DFT results

With r2SCAN+rVV10, we obtain for Cl3Sc2Se3Y [P2/c] an energy of formation of -2.27 eV/atom.
With r2SCAN+rVV10, from the Fermi surface, we obtain for LaBr [P63/mmc] a mean plasma frequency of 3.41 eV.
Calculations on Al4Ga2O9 [C2/c] (temperature: 300, bands: hse06, carriers: holes, doping: 19) with strained cells' stresses (r2SCAN) yield a longitudinal modulus, as AMSET was given it of 437 GPa.
Calculations on La2O4Zn [I4/mmm] with r2SCAN yield a mean electron mass of 0.36 m_e.
Calculations on AgAsBr2Hg2 [P21] with r2SCAN yield a density-of-states mass of the electrons of 0.16 mₑ, an electron mass in the lightest direction of 0.13 mₑ, an electron mass in the heaviest direction of 0.19 mₑ, an electrons' distance to the next band at their edge of 1.54 eV, a density-of-states mass of the holes of 3.81 mₑ and a hole mass in the lightest direction of 1.30 mₑ.
Calculations on LaPtAs [F-43m] with r2SCAN+D4 yield an energy of formation of -0.95 eV/atom.
With r2SCAN+rVV10, we obtain for Hg2AuSbF6 [R-3] a width of the clear window above the lowest plasmon of 0.00 eV, a width of the hyperbolic range of photon energy of 2.66 eV, a chroma C* of 17, a lightness L* of 84, a redness a* of -4 and a yellowness b* of 16.
With r2SCAN, we obtain for As2BaMg2 [I4/mmm] a density of 4.31 g/cm³, an energy above competing phases of 35 meV/atom and a cohesive energy of 3.36 eV/atom.
With r2SCAN+rVV10, we obtain for NaSrSn [P63/mmc] a share of sunlight that a flat surface absorbs of 56 %, a plasmonic quality −ε1/ε2 at 1064 nm of 0.79, a reflectance at 1064 nm of 57 %, a transmittance of daylight through a film 10 nm thick of 40 % and a contrast of the reflectance between polarisations at 1064 nm of 25 points.
With HSE06, we obtain for K2NaInF6 [Fm-3m] a theoretical least direct gap of 7.66 eV, a density of 3.42 g/cm³ and an energy above competing phases of 11 meV/atom.
With PBEsol, we obtain for Ca2Cl6Pb [Pnnm] a theoretical band gap of 4.31 eV.
Calculations on Ni3InSnS2 [R-3m] with PBEsol yield a resistivity at 300 K of a square wire 8 nm wide of 35.0 μΩ cm.
With r2SCAN+rVV10 with independent particles and HSE06's gap, we obtain for Ga2HgSe2 [P-6m2] an electronic permittivity by independent particles of 7.60, a spread of the onset of absorption between polarisations of 0.54 eV, a limiting solar efficiency of a film 500 nm thick of 16.5 % and an absorption coefficient at 589 nm of 0.78 per μm.
Calculations on CaNiSiZn [Cmcm] (wavelength: 633, thickness: 10) with PBEsol yield a mean absorption of a small sphere in water from 400 to 700 nm of 32.6 μm² per μm³, a mean absorption of a small sphere in water from 700 to 1350 nm of 5.3 μm² per μm³ and a mean ε2 of the transitions between bands from 800 to 2500 nm of 29.2.
With r2SCAN+rVV10, we obtain for CsZnAuCl4 [C2] a net moment of 0.00 μB/atom.
With r2SCAN, we obtain for Cl4InTl3 [Pmmn] an electronic permittivity of 5.06.
Calculations on Cr2Ti2CN3 [R-3m] with r2SCAN yield an energy of formation of -1.16 eV/atom.
With r2SCAN, we obtain for chalcopyrite silver aluminum diselenide a volume of 24.6 Å³/atom. As measured, it has a volume of 23.83 Å³/atom (diffraction).
Calculations on Li7PbSi2 [Cmmm] with r2SCAN yield a highest vibration at Γ, without the longitudinal shift of 418 cm⁻¹, a lowest optical vibration of 68 cm⁻¹ and a root-mean-square frequency of the vibrations of 276 cm⁻¹.
Calculations on BiK [Pmma] with r2SCAN, for the best-conducting or the mean polarisation (remark: above a zero of ε1 at 0.86 eV that is too damped to count) yield an energy of the lowest plasmon for the best-conducting or the mean polarisation of 3.64 eV.
With r2SCAN, we obtain for CuGeLu [P63mc] a volume of 17.6 Å³/atom.
Calculations on B2TcTi2 [Cmmm] with r2SCAN yield an energy of formation of -0.88 eV/atom.
Calculations on CuCoO2 [P63/mmc] with r2SCAN+U yield an energy of formation of -1.05 eV/atom.
Calculations on Na2TaNbO6 [R3] with r2SCAN+rVV10 yield a density of 5.87 g/cm³, an energy above competing phases of 4 meV/atom and a cohesive energy of 6.30 eV/atom.